According to r2SCAN, SmPdSb2 (P4/nmm) (remark: 4f moments left out) has a net magnetization of 0.00 μ_B/atom. According to learned potential, on a structure that it relaxed and DFT didn't, the (010) WBa3O6 surface (No. 14) has a MLIP adsorption energy of H (MLIP-relaxed structure, no DFT relaxation) of 0.61 eV. According to r2SCAN+U+rVV10, CrICl2 (C2/m) has a density of 3.92 g cm⁻³ and an E_hull (compound itself excluded from the hull) of 10 meV atom⁻¹. According to r2SCANh, KRuO3 (R-3) has a calculated smallest direct band-gap energy Eg,dir of 1.94 eV and a density of 4.33 g cm⁻³. At the r2SCAN+rVV10 level, LiCuTe (P63mc) shows an E_hull (compound itself excluded from the hull) of 34 meV atom⁻¹. At the PBE level, PtW (No. 123) shows a modulus of rigidity of 150 GPa and a Young's modulus E of 385 GPa. According to r2SCAN, ZnMn6LiC2 (No. 44) has a density of 5.51 g cm⁻³, a cohesive energy (E_coh) of 3.82 eV/atom and a DOS at the Fermi level of 0.531 per eV per atom. At the r2SCAN0 level, CaBeF4 (Cmcm) shows a ΔEf of -3.99 eV/atom. According to GW (G0W0@r2SCAN), rocksalt KH (start: r²SCAN) has a calculated Eg of 6.32 eV. According to rev-vdW-DF2, SnRbF3 (No. 31) has a ΔEf of -2.58 eV/atom. According to vdW-DF3-opt2, B2Se2S (No. 63) has a calculated Eg of 0.23 eV. At the PBE level, Dy2SF4 (No. 71) (remark: 4f moments left out) shows a net magnetization of 0.00 μ_B/atom. At the r2SCAN+rVV10 level, UMnOTe (No. 129) shows a density of 9.66 g cm⁻³, an E_hull (compound itself excluded from the hull) of 94 meV atom⁻¹, a cohesive energy (E_coh) of 5.43 eV/atom and a DOS at the Fermi level of 0.37 per eV per atom. At the r2SCAN level, FeMn3K2As4 (No. 132) shows a density of 4.35 g cm⁻³, an E_hull (compound itself excluded from the hull) of 1 meV atom⁻¹, a cohesive energy (E_coh) of 3.32 eV/atom and a DOS at the Fermi level of 0.45 per eV per atom. According to r2SCAN, NaMn4As3 (P4/mmm) has a V/N of 20.7 Å^3/atom. According to r2SCAN, ZrSiTe (No. 129) has a ΔEf of -0.90 eV/atom. At the r2SCAN level, MnRu2Sb (No. 123) shows an incompressibility of 206 GPa. According to r2SCAN+rVV10, CoNiKSe2 (No. 21) has a density of 5.15 g cm⁻³, an E_hull (compound itself excluded from the hull) of 26 meV atom⁻¹, a cohesive energy (E_coh) of 3.87 eV/atom and a DOS at the Fermi level of 0.15 per eV per atom. At the LDA level, Bi2O2(SO4) (C2/c) shows a ΔEf of -1.70 eV/atom. At the PBEsol level, double perovskite TaYSr2O6 shows a V/N of 13.9 Å^3/atom. As measured, it has a volume of 14.04 Å³/atom (293 K, diffraction). According to r2SCAN, Al2IrEu (No. 63) has a ΔEf of -0.78 eV/atom. At the r2SCAN level, Cs3NiS3 (C2/m) shows a density of 3.83 g cm⁻³, an E_hull (compound itself excluded from the hull) of 39 meV atom⁻¹ and a cohesive energy (E_coh) of 3.25 eV/atom. According to r2SCAN, Co3Fe5 (No. 127) has a largest atom-resolved magnetic moment of 3.04 Bohr magnetons, a spontaneous magnetization of 2.45 T, an absolute spin polarisation at the Fermi level of 3 % and a min(E_non-FM) − EFM of 107 meV per magnetic atom. According to PBEsol, AlLuO3 (No. 148) has a ΔEf of -3.35 eV/atom. According to the Hubbard-I limit (on PBEsol, with multiplets scaled to measurement), Ga2Yb (No. 194) has a Hubbard-I f-ion valence of 2. According to r2SCAN, Rh2LiB2 (No. 15) has a V/N of 13.8 Å^3/atom. According to r2SCAN+U, LiCoF4 (P21/c) has a ΔEf of -2.48 eV/atom. At the r2SCAN+D4 level, HgI2 (Pnma) shows a density of 6.15 g cm⁻³. Experiment gives HgI2 (α (red, tetragonal), P42/nmc) a density of 6.3 g/cm³. At the r2SCAN+rVV10 level, RbAgMn3Se4 (Cmm2) shows a density of 4.46 g cm⁻³, an E_hull (compound itself excluded from the hull) of 38 meV atom⁻¹ and a cohesive energy (E_coh) of 3.69 eV/atom. At the r2SCAN level, A15 PtNb3 (No. 223) shows a density of 11.38 g cm⁻³, a cohesive energy (E_coh) of 6.70 eV/atom and a DOS at the Fermi level of 1.36 per eV per atom. When it is measured, the density is 11.5 g/cm³. At the r2SCAN+rVV10 level, RuFe2Cl6 (No. 12) shows a largest atom-resolved magnetic moment of 3.49 Bohr magnetons, a spontaneous magnetization of 0.00 T and a min(E_non-FM) − EFM of -1 meV per magnetic atom. At the G0W0 with the Bethe-Salpeter equation (from r2SCAN) level, Ac2Rb2SeS3 (No. 6) shows a calculated G0W0+BSE optical gap of 3.90 eV, a lowest direct excitonic transition energy from G₀W₀ and the Bethe–Salpeter equation of 3.90 eV and a calculated binding energy of the exciton associated with the optical gap of 0.41 eV.